Task: estimate the TASK result for ordered Mg0.5Cd0.5Te0.5S0.5 (P3m1, No. 156).
Answer: calculated band gap 2.76 eV

Q: What does HSE give for Ho2CF2 (P-3m1, No. 164) (remark: 4f levels left out)?
A: The calculated band gap is 1.92 eV.

Task: estimate the HSEsol result for Ba3Al2As4 (Pnma).
Answer: calculated band gap 1.66 eV

Q: What does HSE give for C4N6 (Cmce, No. 64)?
A: The calculated band gap is 3.10 eV.

Q: What does HSE give for fresnoite (TiBa2Si2O8)?
A: The calculated band gap is 5.85 eV.

Task: estimate the r²SCAN result for InAg2Y6 (Immm, No. 71).
Answer: calculated band gap 0.00 eV

Task: estimate the r2SCAN+rVV10 result for NbLiK2Se4 (Fddd, No. 70).
Answer: calculated band gap 2.02 eV

Task: estimate the HSE result for MnCaO2Cl (C2/m, No. 12).
Answer: calculated band gap 2.93 eV

Q: What does DD-r2SCANH with spin-orbit coupling give for WSc6O12 (R-3, No. 148)?
A: The calculated band gap is 5.28 eV.

Q: What does r²SCAN give for Ca3Ni4Ga4 (I-43m)?
A: The calculated band gap is 0.00 eV.

Task: estimate the HSE06 with spin-orbit coupling result for CuNiSbS3 (P212121).
Answer: calculated band gap 1.32 eV

Task: estimate the r2SCAN0 result for CdMg2O3 (P-3m1, No. 164).
Answer: calculated band gap 4.96 eV

Task: estimate the HSE result for IrSc6O12 (R-3, No. 148).
Answer: calculated band gap 2.11 eV

Task: estimate the HSE result for α-magnesium pyrovanadate.
Answer: calculated band gap 4.80 eV

Task: estimate the HSE result for beta-CuSCN (R3m).
Answer: calculated band gap 3.53 eV
Experiment gives it a band gap of 3.6 eV (beta, hexagonal (rhombohedral), powder, UV-visible absorption).

Task: estimate the an optimally tuned hybrid with spin-orbit coupling result for chalcopyrite magnesium germanium diphosphide.
Answer: calculated band gap 2.22 eV
In experiments on MgGeP2 (sphalerite, F-43m), the band gap is 2.0 eV.

Task: estimate the r2SCAN+rVV10 result for Fe9Ca4O17 (C2, No. 5).
Answer: calculated band gap 0.00 eV

Task: estimate the r²SCAN result for Cd4CaLi8 (I4/mmm, No. 139).
Answer: calculated band gap 0.00 eV

Q: What does HSE give for WLaBaKO6 (F-43m, No. 216)?
A: The calculated band gap is 3.95 eV.

Q: What does DD-r2SCANH with spin-orbit coupling give for GaZnAsS (R3m, No. 160)?
A: The calculated band gap is 1.80 eV.

Task: estimate the HSE result for Ba4P2O (Cmce, No. 64).
Answer: calculated band gap 1.59 eV

Q: What does HSE give for rubidium tetraperoxotantalate (Rb3Ta(O2)4) (I-42m, No. 121)?
A: The calculated band gap is 5.37 eV.

Q: What does HSE give for Ga4Sc4O11 (P1, No. 1)?
A: The calculated band gap is 2.71 eV.

Q: What does DD-r2SCANH with spin-orbit coupling give for CdCu2SiSe3S (Cm, No. 8)?
A: The calculated band gap is 1.70 eV.